Computed values

According to DFT (PBE), HfSi2O6 in C222 (at a pressure of 12 GPa) has a cell parameter a of 5.060 Å, a unit-cell edge length b of 9.148 Å, a c of 5.874 Å, a ρ of 4.039 g/cm^3, a mean distance to the closest neighbouring atom of 1.629 Å and a mean Hf-site bond distance (CN = 4) of 1.914 Å. According to DFT (PBE), NbV2WSi8 in Pmmm (at a pressure of 4 GPa) has a cell parameter a of 3.172 Å, a unit-cell edge length b of 6.365 Å, a c of 7.885 Å, a ρ of 6.293 g/cm^3, a mean distance to the closest neighbouring atom of 2.556 Å and a shortest Si nearest-neighbour distance of 2.494 Å. At the DFT (PBEsol) level, PtPd2Ni5Si8 in Pm (-3% isotropic strain within the (100) plane) shows a cell parameter a of 5.471 Å, a unit-cell edge length b of 3.288 Å, a c of 11.15 Å, a ρ of 7.667 g/cm^3, a mean distance to the closest neighbouring atom of 2.293 Å and a shortest Pt nearest-neighbour distance of 2.371 Å. According to DFT (PBE), Ni2Ag3Cu2Ga in Pmmm (-3% isotropic strain within the (001) plane) has a cell parameter a of 3.705 Å, a unit-cell edge length b of 3.927 Å, a c of 7.645 Å, a ρ of 9.520 g/cm^3, a mean distance to the closest neighbouring atom of 2.631 Å and a shortest Cu nearest-neighbour distance of 2.648 Å. At the r2SCAN meta-GGA level, LaNiGa2 in Cmmm (at a pressure of 9 GPa) shows a cell parameter a of 4.114 Å, a unit-cell edge length b of 17.19 Å, a c of 4.102 Å, a ρ of 7.719 g/cm^3, a mean distance to the closest neighbouring atom of 2.565 Å and a shortest La nearest-neighbour distance of 3.135 Å. At the DFT (PBE) level, ZrNbTi2O8 in C222 (+2.4% isotropic strain within the (010) plane) shows a cell parameter a of 5.684 Å, a unit-cell edge length b of 9.718 Å, a c of 5.681 Å, a ρ of 4.317 g/cm^3, a mean distance to the closest neighbouring atom of 2.015 Å and a shortest Zr nearest-neighbour distance of 2.101 Å. At the DFT (PBEsol) level, Ge3Si5 in Pmm2 (+1% biaxial strain in the (001) plane) shows a cell parameter a of 3.950 Å, a unit-cell edge length b of 3.954 Å, a c of 10.94 Å, a ρ of 3.482 g/cm^3, a mean distance to the closest neighbouring atom of 2.393 Å and a shortest Si nearest-neighbour distance of 2.377 Å. According to DFT (PBEsol), CaMg4Y in P-6m2 (-0.8% isotropic strain within the (0001) plane) has a cell parameter a of 6.045 Å, a c of 9.866 Å, a ρ of 2.406 g/cm^3, a mean distance to the closest neighbouring atom of 3.157 Å, a shortest Y nearest-neighbour distance of 3.511 Å and a distance from Y to its farthest first-shell neighbor of 3.715 Å. At the PBE+D3(BJ) level, CdZnP2S6 in C2 (+1% isotropic strain within the (001) plane) shows a cell parameter a of 6.118 Å, a unit-cell edge length b of 10.60 Å, a c of 6.706 Å, a ρ of 3.459 g/cm^3, a mean distance to the closest neighbouring atom of 2.160 Å and a shortest Zn nearest-neighbour distance of 2.564 Å. At the DFT (PBEsol) level, Au2CuSn3 in R-3c (at a pressure of 3 GPa) shows a cell parameter a of 7.353 Å, a c of 15.84 Å, a ρ of 10.93 g/cm^3, a mean distance to the closest neighbouring atom of 2.661 Å, a shortest Cu nearest-neighbour distance of 2.580 Å and a distance from Cu to its farthest first-shell neighbor of 2.770 Å. At the DFT (PBE) level, YZnIn in Imma (uniaxially strained by +1.5% along [010]) shows a cell parameter a of 5.566 Å, a unit-cell edge length b of 6.052 Å, a c of 8.041 Å, a ρ of 6.599 g/cm^3, a mean distance to the closest neighbouring atom of 2.984 Å and a shortest In nearest-neighbour distance of 2.875 Å. At the DFT (PBE) level, YNb in Cm (uniaxially strained by -3% along [100]) shows a cell parameter a of 9.037 Å, a unit-cell edge length b of 6.126 Å, a c of 6.010 Å, a ρ of 6.163 g/cm^3, a mean distance to the closest neighbouring atom of 2.880 Å and a shortest Nb nearest-neighbour distance of 2.577 Å. According to rev-vdW-DF2, germanium carbide (GeC) in P63/mmc has a cell parameter a of 3.233 Å, a c of 7.185 Å, a ρ of 4.321 g/cm^3 and a mean distance to the closest neighbouring atom of 1.867 Å. According to DFT-LDA, Al2AsN in P4/mmm has a cell parameter a of 3.370 Å, a c of 4.694 Å, a ρ of 4.451 g/cm^3, a mean distance to the closest neighbouring atom of 2.347 Å, a shortest N nearest-neighbour distance of 2.347 Å and a distance from N to its farthest first-shell neighbor of 2.383 Å. According to DFT (PBE), HfVSiGe in Pmm2 has a cell parameter a of 3.670 Å, a unit-cell edge length b of 7.523 Å, a c of 4.651 Å, a ρ of 8.538 g/cm^3 and a mean distance to the closest neighbouring atom of 2.582 Å. At the DFT (PBE) level, cubic BaTiO3 in Pm-3m (at 4 GPa) shows a cell parameter a of 4.002 Å, a ρ of 6.043 g/cm^3, a mean distance to the closest neighbouring atom of 2.167 Å, a shortest Ba nearest-neighbour distance of 2.830 Å, a distance from Ba to its farthest first-shell neighbor of 2.830 Å and a volume change of -2.321 %. In the lab, BaTiO3 (cubic perovskite, Pm-3m) at ambient pressure shows a = 4.009 Å (above the Curie point). In the lab, BaTiO3 (cubic, Pm-3m) at ambient pressure shows a density of 6.017 g/cm³ (above 393 K). According to rVV10, GeBi4Te7 in P-3m1 (-1.5% uniaxial strain along [1-100]) has a cell parameter a of 4.413 Å, a c of 24.39 Å, a ρ of 7.207 g/cm^3, a mean distance to the closest neighbouring atom of 3.109 Å, a shortest Te nearest-neighbour distance of 3.059 Å and a distance from Te to its farthest first-shell neighbor of 3.323 Å. As measured, unstrained GeBi4Te7 (trigonal, P-3m1) has a = 4.356, c = 23.928 Å (XRD) and a density of 7.638 g/cm³ (calculated from lattice parameters). At the DFT (PBE) level, GeMo3C3Sn in P3m1 (at a pressure of 20 GPa) shows a cell parameter a of 3.379 Å, a c of 11.30 Å, a ρ of 7.653 g/cm^3, a mean distance to the closest neighbouring atom of 2.043 Å, a shortest C nearest-neighbour distance of 1.936 Å and a distance from C to its farthest first-shell neighbor of 2.198 Å. According to r2SCAN meta-GGA, Pb4Zr2Sb2O13 in Imm2 (at 3 GPa) has a cell parameter a of 7.499 Å, a unit-cell edge length b of 7.522 Å, a c of 10.62 Å, a ρ of 8.106 g/cm^3, a mean distance to the closest neighbouring atom of 2.068 Å and a shortest Zr nearest-neighbour distance of 2.051 Å. According to DFT-LDA, w-boron nitride in P63mc (uniaxially strained by +3% along [0001]) has a cell parameter a of 2.519 Å, a c of 4.300 Å, a ρ of 3.487 g/cm^3, a mean distance to the closest neighbouring atom of 1.551 Å, a shortest B nearest-neighbour distance of 1.551 Å and a distance from B to its farthest first-shell neighbor of 1.612 Å. When unstrained BN (w-BN, wurtzite-like, P63mc) is measured, the density is 3.49 g/cm³. When unstrained BN (wurtzite, P63mc) is measured, a = 2.55 Å (300 K). At the DFT (PBE) level, NaCo4Sb12 in Im-3 shows a cell parameter a of 9.174 Å. At the DFT (PBE) level, La3Ru6Fe2C6 in Fmmm shows a cell parameter a of 5.389 Å, a unit-cell edge length b of 9.866 Å and a c of 16.37 Å. At the DFT (PBEsol) level, Si3C2Ge in Cm (-0.8% isotropic strain within the (001) plane) shows a cell parameter a of 14.42 Å, a unit-cell edge length b of 3.108 Å, a c of 7.048 Å, a ρ of 3.900 g/cm^3, a mean distance to the closest neighbouring atom of 1.971 Å and a shortest C nearest-neighbour distance of 1.872 Å. According to DFT (PBEsol), W3Mo5N8 in Cm (-2% isotropic strain within the (001) plane) has a cell parameter a of 9.653 Å, a unit-cell edge length b of 5.562 Å, a c of 5.738 Å, a ρ of 12.33 g/cm^3, a mean distance to the closest neighbouring atom of 2.131 Å and a shortest W nearest-neighbour distance of 2.115 Å. According to DFT (PBEsol), wurtzite GaP in P63mc has a cell parameter a of 3.833 Å, a c of 6.319 Å, a ρ of 4.160 g/cm^3, a mean distance to the closest neighbouring atom of 2.352 Å, a shortest P nearest-neighbour distance of 2.352 Å and a distance from P to its farthest first-shell neighbor of 2.362 Å. As measured, GaP (F-43m) has a density of 4.13 g/cm³ (theoretical density). As measured, GaP (P63mc) has a = 3.842, c = 6.335 Å (nanostructure, synchrotron X-ray diffraction). At the DFT (PBE) level, Ga2SiO5 in Pnma shows a cell parameter a of 8.023 Å, a unit-cell edge length b of 5.990 Å, a c of 7.805 Å, a ρ of 4.383 g/cm^3 and a mean distance to the closest neighbouring atom of 1.721 Å. At the DFT (PBE) level, ScInAl2N4 in P2/m (-2% isotropic strain within the (001) plane) shows a cell parameter a of 5.187 Å, a unit-cell edge length b of 3.023 Å, a c of 5.393 Å, a ρ of 5.593 g/cm^3, a mean distance to the closest neighbouring atom of 2.100 Å and a shortest Al nearest-neighbour distance of 2.054 Å. At the DFT (PBEsol) level, CdHgZnSe3 in Imm2 (uniaxially strained by -1.5% along [100]) shows a cell parameter a of 4.125 Å, a unit-cell edge length b of 4.193 Å, a c of 18.17 Å, a ρ of 6.501 g/cm^3, a mean distance to the closest neighbouring atom of 2.543 Å and a shortest Cd nearest-neighbour distance of 2.614 Å. According to DFT (PBEsol), RuCuAg in I4mm (+1.5% isotropic strain within the (110) plane) has a cell parameter a of 2.615 Å, a c of 12.23 Å, a ρ of 10.82 g/cm^3, a mean distance to the closest neighbouring atom of 2.607 Å, a shortest Ag nearest-neighbour distance of 2.615 Å and a distance from Ag to its farthest first-shell neighbor of 2.901 Å. At the DFT (PBEsol) level, titanium monosilicide (TiSi) in Cmmm (-1.2% isotropic strain within the (100) plane) shows a cell parameter a of 3.668 Å, a unit-cell edge length b of 4.077 Å, a c of 3.740 Å, a ρ of 4.511 g/cm^3, a mean distance to the closest neighbouring atom of 2.619 Å and a shortest Si nearest-neighbour distance of 2.619 Å. Experiment gives unstrained TiSi (FeB type, Pnma) a density of 4.34 g/cm³. According to DFT (PBE), In5PAs2Sb2 in Imm2 has a cell parameter a of 4.471 Å, a unit-cell edge length b of 22.32 Å, a c of 6.319 Å, a ρ of 5.259 g/cm^3, a mean distance to the closest neighbouring atom of 2.681 Å and a shortest Sb nearest-neighbour distance of 2.828 Å. According to DFT (PBEsol), LiAlH4 in I41/a (+2% uniaxial strain along [001]) has a cell parameter a of 4.496 Å, a c of 10.14 Å, a ρ of 1.230 g/cm^3, a mean distance to the closest neighbouring atom of 1.712 Å, a shortest Li nearest-neighbour distance of 2.008 Å and a distance from Li to its farthest first-shell neighbor of 2.150 Å. In experiments on unstrained LiAlH4 (P21/c), the density is 0.917 g/cm³ (relative density).